Simulation summary

Mn₃Cu (P4/nmm, tetragonal) was studied in DFT-r2SCAN, where its bulk modulus equals 93 GPa.

Ba2Gd2Co6B6Br (I4/mmm) was studied in DFT-r2SCAN, where its bulk modulus equals 102 GPa.

Within DFT-r2SCAN, NaMg6AlGe3O13(OH)F (P-1) is found to have a bulk modulus of 70 GPa.

Cu₃MgCdIn₃Si₄S₁₆ (P4̄, tetragonal) was studied in DFT-r2SCAN, where its bulk modulus equals 45 GPa.

PbGeO4 (Pbcn) was studied in DFT-r2SCAN, where its bulk modulus equals 179 GPa.

Within DFT-r2SCAN, NiTa₂₄S₄₉ (Cm, monoclinic) is found to have a bulk modulus of 39 GPa.

Sc₂GeS₄ (Ima2, orthorhombic) was studied in DFT-r2SCAN, where its bulk modulus equals 51 GPa.

Within r²SCAN+U, VO (C2/m) is found to have a bulk modulus of 172 GPa.

Zn8B12O25 (Cm) was studied in r²SCAN+rVV10, where its bulk modulus equals 155 GPa.

Li₂Ni₃₁O₃₂ (R3̄m, rhombohedral) was studied in DFT-r2SCAN, where its bulk modulus equals 209 GPa.

Within DFT-r2SCAN, scheelite-type barium molybdate (I4₁/a, tetragonal) is found to have a bulk modulus of 64 GPa. As measured, BaMoO4 (I41/a) has a bulk modulus of 56 GPa (scheelite, high-pressure synchrotron powder X-ray diffraction).

Al₄Ge₃O₁₂ (C2/m, monoclinic) was studied in DFT-r2SCAN, where its bulk modulus equals 208 GPa.